Benchmark for C2H6Cl3O2Ta (P-1)

Volume. Measurements give 13.59 Å³/atom (100 K, diffraction). Calculations give 13.17 Å³/atom with r2SCAN+rVV10.